Simulation summary

crystal; space group; system; method; computed smallest direct gap [eV]; measured
ilmenite-type ZnSnO3; R-3; +3.6% uniaxial strain along [0001]; TM; 1.737; unstrained ZnSnO3 (R-3): optical gap = 3.7 eV (at an unstated temperature, by optical absorption)
MgZnHg2S4; I-42m; -; HSE06; 1.827; -
KAgCu2Br4; I222; -; evGW0@r2SCAN; 4.096; -
PbSe; P4/nmm; -; HISS; 1.188; PbSe (rocksalt, Fm-3m): smallest direct gap = 0.29 eV (300 K, direct)
Cs2NaAlBr6; Fm-3m; -; DD-r2SCANH; 5.440; -
ScInW2N6; Pm; -; r2SCAN; 1.874; -
In4AlPAs4; Imm2; at 4.5 GPa; DD-PBE0; 1.058; -
RbAlTe2; I4/mcm; -; r2SCAN; 2.361; -
BaCa2P2; P-3m1; -; revM11; 7.023; -
Ba2Mg2P2O; P63/mmc; -; N12-SX; 2.126; -
RbBeSb; P-6m2; on the lattice of KBeSb; MN12-L; 0.944; -
α-Bi2SeO5; -; -0.8% uniaxial strain along [001]; HSE06+D3(BJ); 4.104; -